Simulation summary

| Formula | Space group | Theory | Formation energy [eV per atom] | measured |
|---|---|---|---|---|
| ScP | P63/mmc | r²SCAN | -1.64 | ScP (Fm-3m): formation enthalpy -343 kJ/mol (298 K, Knudsen effusion at 1767-2209 K) |
| Y₅Sb₄S | I4/m | r²SCAN | -1.55 | - |
| AlTeI | Pnnm | HSE | -0.70 | - |
| Cd₅OS₄ | I4̄ | r²SCAN | -0.86 | - |
| MgBe₂Se₃ | Cmc2₁ | HSE | -1.07 | - |
| 2H-MoS2 | P63/mmc | r2SCAN+D4 | -1.00 | formation enthalpy -276.1 kJ/mol (single crystal, 298 K) |
| BiHg₄Se₂Cl₅ | P2₁/c | r2SCAN+rVV10 | -0.77 | - |
| La4PdIn12 | Im-3m | r²SCAN | -0.64 | - |
| MgSiTeO₆ | P3̄1c | HSE | -2.00 | - |
| Zn₃BeO₄ | I4̄2m | r²SCAN | -1.93 | - |
| Ba2V5O9 | P4/mmm | r²SCAN | -2.72 | - |
| Mn₅Ge | P2₁/m | r²SCAN | -0.07 | - |
| MgRuGe | Pnma | r2SCAN+rVV10 | -0.32 | - |
| CdAlBiTe | Pmm2 | r²SCAN | -0.23 | - |
| chalcopyrite CdGeAs2 | I-42d | r²SCAN | -0.15 | formation enthalpy -64.8 kJ/mol |
| GdNiAl₂ | Cmcm | r²SCAN | -0.64 | - |